Calculated properties

We ran mBEEF on the (11-20) face of InPd2Sr (space group R-3m, no. 166) (11.5 Å film) (remark: doubtful: it includes the strain energy of another functional's geometry) and found that its surface energy is 0.9 J/m2.

We ran r²SCAN+SOC on the point defect V_W^{0} in Mo5WN3 (space group P3m1, no. 156) (36-atom cell) and found that its density of states within about 0.4 eV of the Fermi level is 0.548 states/eV per atom.

When the (010) face of NiZr2S4 (space group Cm, no. 8) (7.3 Å film) is calculated with HSE06 hybrid DFT, the mean distance to the nearest neighbour is 2.301 Å, the distance between the film's outermost nuclei is 6.093 Å and the shortest distance between two atoms is 2.130 Å.

When Sc2IrCuAl4 (space group Pm) is calculated with r2SCAN meta-GGA, the lattice constant a is 4.085 Å, the lattice constant b is 6.761 Å, the lattice constant c is 5.257 Å, the density is 5.630 g/cm³, the mean distance to the nearest neighbour is 2.555 Å and the mean distance from Cu to its 9 nearest neighbours is 2.628 Å.

We ran optPBE-vdW on the point defect In_Si (5-fold site) in GaPt4Ca2Si3 (space group C222, no. 21) (1 in 9) (remark: doubtful: it includes the strain energy of another functional's geometry) and found that its substitution energy is 0.8 eV.

We ran MACE-MPA-0 (machine-learned potential) on Co2KSe2 (space group I4/mmm, no. 139) and found that its shear modulus (Hill average) is 18.31 GPa, its Young's modulus (Hill average) is 47.22 GPa, its elastic constant C11 is 73.74 GPa, its elastic constant C12 is 28.37 GPa, its elastic constant C13 is 21.88 GPa and its elastic constant C33 is 51.31 GPa.

When the point defect Cd_Cu (next to 3 Ag, 3 Co and 6 Cu) in CuAg2Co (space group P3m1, no. 156) (8.33% Cd) is calculated with r2SCAN meta-GGA (remark: doubtful: the cells may differ in a second way, such as a distortion that only some of them made, so their differences needn't come from the stated change), the mean distance from the doped site to its 12 nearest neighbours is 2.766 Å.

We ran r2SCAN meta-GGA on MoCr2W2ZrN6 (space group P312, no. 149) and found that its calculated band gap is 0.0 eV.

We ran r2SCAN meta-GGA on a neutral Ca-on-La antisite (site 1 of 2) in CaLa2Se4 (space group P2/m) (28-atom cell) and found that its mean outward shift of the defect site's first shell of neighbours is -0.043 Å and its largest shift of a host atom is 0.049 Å.

When the point defect S_Br (site 1 of 2) in Sc4BBr3Cl2 (space group P-1, no. 2) (1 in 9) is calculated with r²SCAN+SOC, the density of states within about 0.4 eV of the Fermi level is 0.372 states/eV per atom.

We ran HSE06 hybrid DFT on BaBS3 (space group P1, no. 1) and found that its calculated widest gap near the Fermi level is 2.728 eV and its calculated gap between filled and empty levels is 2.728 eV.

When the (110) surface of B2 RhGa (space group Pm-3m) (8.5 Å film) is calculated with WC, the work function is 4.8 eV.

We ran HSE06 hybrid DFT on SnPb4S5 (space group I4/m, no. 87) and found that its calculated band gap is 0.5 eV. In the lab, Pb0.8Sn0.2S (alloy, Pnma) shows a band gap of 1.22 eV (295 K, diffuse reflectance).

When CdCa2SbBr3 (space group P4/mmm, no. 123) is calculated with r2SCAN meta-GGA (remark: doubtful: the cell and its end members may not have kept one structure), the energy of mixing from Ca3SbBr3 and Cd3SbBr3 in the Pm-3m structure is -15.17 meV/atom.

When the (11-20) face of rhombohedral indium oxide (11.0 Å film) is calculated with r2SCAN meta-GGA, the electron affinity is 5.8 eV. Experimentally, In2O3 (Ia-3) has an electron affinity of 4.45 eV.

When the point defect V_I^{0} (next to 3 Ge) in a sheet of SrGe2I6 (27-atom cell) is calculated with HSE12s, the calculated widest gap near the Fermi level is 1.529 eV, the calculated gap between filled and empty levels is 0.507 eV, the net spin moment of the cell is 1 μB and the largest spin moment on one atom is 0.133 μB.

We ran SevenNet-0 (machine-learned potential) on fluorite-type titanium hydride and found that its volume is 7 Å³/atom. As measured, it has a volume of 7.25 Å³/atom (diffraction).

When Mo2V (space group C2/m, no. 12) is calculated with DFT (PBEsol), the lowest optical phonon at the zone centre (negative if imaginary) is 189.6 cm⁻¹.

When InAgNi2 (space group P-3m1, no. 164) is calculated with HSE06 hybrid DFT, the density of states within about 0.4 eV of the Fermi level is 0.451 states/eV per atom.

When Sr3NBi (space group Pm-3m, no. 221) is calculated with evGW0@r²SCAN, the calculated widest gap near the Fermi level is 0.370 eV and the calculated gap between filled and empty levels is 0.370 eV. Experiment gives it a band gap of 0.89 eV (powder, diffuse reflectance).

When the (110) face of Al4GaN5 (space group I4/m, no. 87) (4.6 Å film) is calculated with r²SCAN+D4, the ionization energy is 5.3 eV.

We ran r²SCAN+rVV10 on CrBa3O5 (space group I4/mcm, no. 140) and found that its largest spin moment on one atom is 1.563 μB.

We ran WC on cesium tetraiodoferrate(III) (space group P1, no. 1) and found that its net spin moment of the cell is 20 μB and its largest spin moment on one atom is 3.668 μB.

When C substituting for N (site 4 of 4) in Mg2SnSiN4 (space group P21) (1 in 16) is calculated with DFT (PBEsol), the net spin moment of the cell is 1 μB and the largest spin moment on one atom is 0.397 μB.